DFT results

Formula & Space group & System & Theory & Remark & Computed band gap Eg [eV] & experiment \\
\hline
InAl2Se2S & - & sheet & HSE06@PBE & - & 2.64 & - \\
gallium aluminum phosphide (Ga2AlP3) & P3m1 & (11-20) face, 5.8 Å thick film & HSE06@PBE & - & 1.21 & - \\
barium strontium titanium oxide (BaSrTi2O6) & R3m & - & GGA-PBE & - & 2.33 & BaSrTi2O6 (alloy, Pm-3m): band gap 3.46 eV (film, optical absorption edge) \\
Ga5Al3N3Sb3As2 & P3m1 & - & PBE+D2 & - & 0.00 & - \\
TiBrCl (1 0 0) surface & P4/nmm & 11.5 Å thick film & HSEsol & - & 2.82 & - \\
CdSbSe3 & C2/m & sheet, 1 layer & PBE0@PBE & - & 2.30 & - \\
indium telluride (In2Te5) & Cmc2_1 & - & PBE0@PBE & - & 1.88 & - \\
tantalum oxide (Ta2O5) & Cmmm & (0 1 0) face, 19.7 Å thick film & GGA-PBEsol & - & 0.89 & bulk Ta2O5 (phase not stated): band gap 3.9 eV \\
silver oxide (Ag3O4) & P2_1/c & - & r2SCAN+D3(BJ) & - & 0.00 & - \\
palladium nickel germanide (PdNiGe2) & Pmn2_1 & (0 1 0) face, 11.2 Å thick film & r²SCAN & - & 0.00 & - \\
Zn2PI & R3m & nanosheet, 3-layer stack & PBE+D3(BJ) & - & 0.97 & - \\
manganese zinc telluride (MnZnTe2) & R3m & (11-20) face, 6.5 Å thick film & GGA-PBE & not the ground state & 0.16 & bulk MnZnTe2 (alloy, F-43m): optical gap 2.0 eV (UV-vis-NIR absorption edge) \\
ordered Ge1.5Si1.5N4 & P-6 & - & HSE & - & 4.50 & - \\
WMoTe4 & Pmma & sheet, 3 layers & HSE06@PBE & - & 1.27 & - \\
KCaCO3F (11-20) surface & P-6m2 & 7.7 Å thick film & GGA-PBE & - & 3.82 & - \\
Ga3AlO6 & R3 & - & HSE & - & 4.81 & Al0.5Ga1.5O3 (alloy, monoclinic beta, C2/m): band gap 5.15 eV (film, XPS energy loss onset) \\